{"formula": "Fe3Ni7", "sg": "C2/m", "case": "+4.5% biaxial strain in the (001) plane", "xc": "HSE06", "net magnetic moment μ [μ_B/atom]": 1.56, "measured": "unstrained Fe0.3Ni0.7 (alloy, Fm-3m): saturation moment per atom 1.26 μB (magnetisation)"}
{"formula": "BaFeSbO6", "sg": "P312", "case": "FM state", "xc": "SCAN", "net magnetic moment μ [μ_B/atom]": 0.33}
{"formula": "Mn4CoAl5", "sg": "P4/mmm", "case": "(001) plane strained biaxially by -0.5%", "xc": "r²SCAN", "net magnetic moment μ [μ_B/atom]": 1.05}
{"formula": "Pb2FeTaO6", "sg": "Pmm2", "case": "ε_[001] = +1%, uniaxial", "xc": "LAK", "remark": "not the ground state", "net magnetic moment μ [μ_B/atom]": 0.50}
{"formula": "UPt", "sg": "Cmcm", "case": "(001) plane strained biaxially by +3.6%", "xc": "LDA", "remark": "doubtful: a label or description may not fit the structure that was computed", "net magnetic moment μ [μ_B/atom]": 0.16, "measured": "unstrained UPt (CrB type, Cmcm): saturation moment per atom 0.113 μB"}
{"formula": "FePt3Zn2", "sg": "P4/mmm", "xc": "PBEsol+SOC", "net magnetic moment μ [μ_B/atom]": 0.60}
{"formula": "CoPt5Zn4", "sg": "P4/mmm", "case": "+0.5% biaxial strain in the (001) plane", "xc": "PBEsol", "net magnetic moment μ [μ_B/atom]": 0.24}
{"formula": "Cr3Fe3Ge2", "sg": "R32", "xc": "PBEsol+SOC", "net magnetic moment μ [μ_B/atom]": 0.37}
{"formula": "Fe3B", "sg": "I-42m", "case": "(001) plane strained biaxially by +1.5%", "xc": "PBEsol", "net magnetic moment μ [μ_B/atom]": 1.34}
{"formula": "Fe2Pb", "sg": "P-3m1", "xc": "PBEsol", "net magnetic moment μ [μ_B/atom]": 1.52}
{"formula": "Mn2CoGe", "sg": "P4/mmm", "xc": "BEEF-vdW", "net magnetic moment μ [μ_B/atom]": 1.44, "measured": "Mn2CoGe (F-43m): saturation moment per atom 0.7475 μB (polycrystal, 5 K, SQUID)"}
{"formula": "Sr2UCu2S5", "sg": "C2/m", "xc": "PBEsol+SOC", "net magnetic moment μ [μ_B/atom]": 0.17}
{"formula": "RuCo3GeSi3", "sg": "R3", "xc": "r²SCAN", "net magnetic moment μ [μ_B/atom]": 0.15}
{"formula": "Pb2FeWO6", "sg": "Fm-3m", "xc": "r²SCAN", "net magnetic moment μ [μ_B/atom]": 0.40}
{"formula": "C14H16Cu2N8S4", "sg": "P-1", "xc": "MN15", "net magnetic moment μ [μ_B/atom]": 0.05}
{"formula": "KCdCrBr6", "sg": "P312", "case": "(0001) plane strained biaxially by +0.5%", "xc": "LDA", "net magnetic moment μ [μ_B/atom]": 0.33}
{"formula": "Pt2NiAgCo8", "sg": "P2/m", "case": "+2% uniaxial strain along [010]", "xc": "HISS", "net magnetic moment μ [μ_B/atom]": 1.46}
{"formula": "Pt4NiCd", "sg": "P4/mmm", "xc": "HSE06", "remark": "doubtful", "net magnetic moment μ [μ_B/atom]": 0.29}
{"formula": "Pu3Pb", "sg": "P4mm", "xc": "HSE12s", "net magnetic moment μ [μ_B/atom]": 0.00}
{"formula": "Fe6Sc2N", "sg": "P4/mmm", "xc": "r²SCAN", "net magnetic moment μ [μ_B/atom]": 1.34}
{"formula": "La3FeInS7", "sg": "P63", "xc": "SCAN+rVV10", "remark": "not the ground state", "net magnetic moment μ [μ_B/atom]": 0.33}
{"formula": "Li2MnSiSe4", "sg": "I-42m", "case": "(001) plane strained biaxially by +2.25%", "xc": "MS2", "net magnetic moment μ [μ_B/atom]": 0.62}
{"formula": "Mn5ZnGa4", "sg": "P4/mmm", "case": "(001) plane strained biaxially by +1.6%", "xc": "SOGGA11", "net magnetic moment μ [μ_B/atom]": 1.17}
{"formula": "Ti3Co5Al2", "sg": "P4/mmm", "xc": "r²SCAN", "net magnetic moment μ [μ_B/atom]": 0.32}
{"formula": "MnAuLi", "sg": "I4mm", "case": "spins 120° spiral", "xc": "BLYP", "net magnetic moment μ [μ_B/atom]": 0.00}
{"formula": "BaLaFeAsO6", "sg": "Cm", "xc": "PBEsol+SOC", "net magnetic moment μ [μ_B/atom]": 0.40}
{"formula": "Mn2GeBr6", "sg": "P-31m", "xc": "rev-vdW-DF2", "net magnetic moment μ [μ_B/atom]": 1.11}
{"formula": "MnFeCo3PtNi2", "sg": "P2/m", "case": "+3.6% biaxial strain in the (001) plane", "xc": "TM", "net magnetic moment μ [μ_B/atom]": 1.59}
{"formula": "VPtSSe3", "sg": "P3m1", "xc": "r²SCAN+D3(BJ)", "net magnetic moment μ [μ_B/atom]": 0.20}
{"formula": "TaRuCoGa", "sg": "P-42m", "xc": "HSE06", "net magnetic moment μ [μ_B/atom]": 0.26}
{"formula": "CoSnF6", "sg": "I4/m", "case": "↑↓↑↓ spin stacking of (110) planes", "xc": "HSE06", "net magnetic moment μ [μ_B/atom]": 0.00}
{"formula": "PdFeOTe", "sg": "Pmmn", "case": "parallel (FM) spin order", "xc": "optB86b-vdW", "net magnetic moment μ [μ_B/atom]": 0.77}